First-principles data

Calculations on cubic sodium tungsten bronze (NaWO3) with PBEsol yield a volume of 11.6 Å³ per atom. In experiments on NaWO3 (Pm-3m), the volume is 11.50 Å³/atom (diffraction).
Calculations on monoclinic Si4GeSn3 (Cm) (+2% uniaxial strain parallel to [100]) with PBEsol yield a volume of 25.6 Å³ per atom.
With PBE, we obtain for tetragonal Zr2SnHfO8 (I-42m) a volume of 11.6 Å³ per atom.
Calculations on TiPtSi (F-43m) (-0.8% biaxial strain in the (001) plane) with PW91 yield a volume of 17.0 Å³ per atom.
With LDA, we obtain for Si (Pm-3m) a volume of 15.7 Å³ per atom. Experiment gives Si (Fd-3m) a volume of 20.02 Å³/atom (diffraction).
Calculations on rhombohedral BePbSSe (R3m) with PBE (remark: doubtful: it relaxed to a cell whose proportions differ from the given one's by over 8%) yield a volume of 28.6 Å³ per atom.
Calculations on rhombohedral In3Ga2P3As2 (R3m) (external pressure of 2 GPa) with PBEsol yield a volume of 23.6 Å³ per atom.
With PBEsol, we obtain for LuSc5Ta2O14 (C2) (+2.4% biaxial strain in the (001) plane) a volume of 12.0 Å³ per atom.
Calculations on SnSi4C2Ge3 (Cm) with GFN1-xTB (tight binding) yield a volume of 17.7 Å³ per atom.
Calculations on C54 titanium digermanide (Fddd) with PBEsol yield a volume of 15.5 Å³ per atom. As measured, it has a volume of 15.97 Å³/atom (diffraction).
With PET-MAD-S 1.6+D3(BJ) (machine-learned potential), we obtain for cubic Hg4Se3S (P-43m) (-1.2% (001) biaxial strain) a volume of 28.2 Å³ per atom.
With LDA, we obtain for tetragonal CaPbHfTiO6 (I-4) (+2% (110) biaxial strain) a volume of 12.3 Å³ per atom.
Calculations on monoclinic InGaPAs (Cm) with PBEsol yield a volume of 23.9 Å³ per atom.
Calculations on orthorhombic NbTiGe2 (Pmmm) with PET-OMat-S (machine-learned potential) yield a volume of 16.7 Å³ per atom.
Calculations on alpha-Ga2O3 (R-3c) (+0.75% uniaxial strain along [1-100]) with LDA yield a volume of 9.6 Å³ per atom. Measurements on unstrained Ga2O3 (C2/m) find a volume of 10.44 Å³/atom (273 K, diffraction).
Calculations on orthorhombic ZrNiGe2Si2 (F222) with PBEsol yield a volume of 15.3 Å³ per atom.
Calculations on orthorhombic SnGeS2 (Pmn2_1) with rev-vdW-DF2 yield a volume of 22.7 Å³ per atom.
Calculations on hexagonal WMo3S8 (P-6m2) (-0.75% uniaxial strain parallel to [11-20]) with PET-OMat-S+D3(BJ) (machine-learned potential) yield a volume of 17.4 Å³ per atom.
With PET-MAD-S 1.6 (machine-learned potential), we obtain for monoclinic SrZn2N2 (P2/m) (+1.6% uniaxial strain parallel to [100]) a volume of 14.9 Å³ per atom.
With PBE, we obtain for HfCo2PdSi4 (Pm) a volume of 13.9 Å³ per atom.
Calculations on monoclinic Sb4S3Se3 (P2_1/m) with PBE+D3(BJ) yield a volume of 24.9 Å³ per atom.
With MACE-MPA-0 (machine-learned potential), we obtain for trigonal NiIn2 (P-3m1) a volume of 20.3 Å³ per atom.
Calculations on rhombohedral ScIn3O6 (R3) with PBEsol yield a volume of 12.5 Å³ per atom.
Calculations on trigonal Ga2AsSb (P3m1) with PBE yield a volume of 26.9 Å³ per atom.
With LDA, we obtain for trigonal AuInSSe (P3m1) a volume of 24.8 Å³ per atom.
Calculations on cubic strontium hexaboride (Pm-3m) with MACE-MPA-0 (machine-learned potential) yield a volume of 10.4 Å³ per atom.
With BLYP, we obtain for tetragonal Cr2PCl (P-4m2) a volume of 23.3 Å³ per atom.
With PET-OMat-S (machine-learned potential), we obtain for rhombohedral Mg4SSe3 (R3m) a volume of 26.0 Å³ per atom.
Calculations on cubic Mg2LiGe (F-43m) with PBE yield a volume of 19.1 Å³ per atom.
Calculations on MgFeO2 (Pmmm) (+1% biaxial strain in the (001) plane) with MACE-MPA-0 (machine-learned potential) (remark: doubtful) yield a volume of 10.7 Å³ per atom.
With AM05, we obtain for cubic RePtSb (F-43m) a volume of 19.3 Å³ per atom.
Calculations on Cd6S5Te (P3m1) with PBE yield a volume of 27.4 Å³ per atom.